Crystal; Space group; Case; Theory; Remark; Result; experimental value
Ba2SiGeO6; #225; -; GGA-PBEsol; -; atomic volume 11 Å³ per atom; -
Y2ScInN4; #25; -2.4% [001] uniaxial strain; MACE-MPA-0+D3(BJ) (machine-learned potential); -; atomic volume 13 Å³ per atom; -
InZn2; #139; -; rMS-RPBEl; doubtful; Fermi velocity averaged over the Fermi surface 15.12 10⁵ m/s; -
ilmenite-type ZnSiO3; R-3; -0.75% uniaxial strain along [1-100]; MACE-MPA-0 (machine-learned potential); -; softest optical mode frequency at q = 0 (negative if unstable) 128.1 1/cm; -
Zn3CdSSeTe2; #8; -; HSE; -; "D_calc 5.287 g/cc; nearest-neighbor distance averaged over all atoms 2.489 Å; unit-cell edge length a 8.480 Å; lattice constant b 8.427 Å; unit-cell edge length c 7.279 Å; lattice angle β of the conventional cell 125.4 deg"; -
ZrPd2Ga; Fm-3m; -; WC; doubtful: it includes the strain energy of another functional's geometry; ΔE_f -0.8 eV atom⁻¹; -
VSn2Se4Te2; #12; -; r²SCAN+rVV10; not the ground state; atomic volume 26 Å³ per atom; -
AlBP2; #31; +0.75% [100] uniaxial strain; HSE; -; computed energy gap 1.4 eV; -
AlNb2W3; P4/mmm; -; r²SCAN; -; softest optical mode frequency at q = 0 (negative if unstable) 86.01 1/cm; -
HfZrO4; P21/m; -; PET-OMAD-S (machine-learned potential); -; bulk modulus 162 GPa; -
NiAl2; Fm-3m; -; EAM (force field); -; highest Γ-point phonon frequency of the simulation cell 297.3 1/cm; -
Sr3S2Se; #164; -; GGA-PBEsol; -; "D_calc 4.069 g/cc; nearest-neighbor distance averaged over all atoms 3.011 Å; unit-cell edge length a 4.273 Å; unit-cell edge length c 10.48 Å; average of the 6 shortest interatomic distances from the Sr site 3.023 Å"; -
beta-Sn; I41/amd; -1.2% uniaxial strain along [100]; HSE12s; -; atomic volume 27 Å³ per atom; unstrained Sn (I41/amd): volume = 27.06 Å³/atom (298 K, diffraction)
carborundum (SiC); #58; -; r²SCAN; -; "VRH shear modulus G 174.5 GPa; polycrystalline Young's modulus (Hill) 409.9 GPa; VRH Poisson's ratio 0.175; Vickers hardness (empirical model) 26.35 GPa; longitudinal wave velocity of the polycrystalline aggregate 12.01 km/s"; "SiC (hexagonal (α)): shear modulus = 192 GPa (ceramic, 293 K, high purity, hot-pressed powder); SiC (phase not stated): Poisson's ratio = 0.19 (298 K), Knoop hardness = 2500 kgf/mm² (100 g load, average), longitudinal speed of sound = 13.06 km/s (approximate); SiC (α (mainly 6H), P63mc): Young's modulus = 410 GPa (ceramic, 99.3% dense, sintered with 3700 ppm B, minor graphite)"
LaPdAuAg; #160; -; LDA; -; atomic volume 21 Å³ per atom; -
Ba2InO3Br; #129; -1% isotropic strain within the (001) plane; r²SCAN+D3(BJ); without LO-TO splitting; highest phonon wavenumber at q = 0 (without LO–TO splitting) 577 1/cm; -
Ga2Al3As5; C2; -; DD-RSH-CAM; -; computed minimum direct energy gap 2.237 eV; -
Be2Hg4TeSe5; #8; -; HSE; -; "average Te nearest-neighbor distance 2.445 Å; average Se nearest-neighbor distance 2.233 Å"; -
Ga3Al2Bi3Sb2; #5; -; r²SCAN; -; "Sb–neighbour distance averaged over the 4 closest atoms 2.673 Å; Bi–neighbour distance averaged over the 4 closest atoms 2.746 Å"; -
Ta2FeCoPt4; Cmmm; on the lattice of Ta2FeCoNi4; GGA-PBEsol; -; "near-Fermi-level density of states (DOS, window half-width ≈ 0.2 eV) 0.620 states/eV per atom; spin polarisation in the vicinity of the Fermi level -33.37 %; maximum site-projected spin moment 1.601 μ_B"; -
cubic boron monoarsenide; #216; -1.5% [001] uniaxial strain; HSE; -; "computed minimum direct energy gap 3.929 eV; strain energy 2.561 meV atom⁻¹; axial stress under uniaxial loading (tensile positive) -4.004 GPa"; unstrained BAs (zinc blende, F-43m): smallest direct gap = 4.12 eV (300 K, spectroscopic ellipsometry)
RbKSe5; #8; -; GGA-PBEsol; -; bulk modulus 20 GPa; -
Zr2VGaN; Cmc21; -; r²SCAN; -; "D_calc 6.881 g/cc; nearest-neighbor distance averaged over all atoms 2.268 Å; unit-cell edge length a 3.256 Å; lattice constant b 10.73 Å; unit-cell edge length c 8.760 Å; Zr–neighbour distance averaged over the 2 closest atoms 2.248 Å"; -
Mn2CoGa; #216; +2.4% isotropic strain within the (111) plane; GGA-PBEsol; "doubtful; without LO-TO splitting"; highest phonon wavenumber at q = 0 (without LO–TO splitting) 290 1/cm; -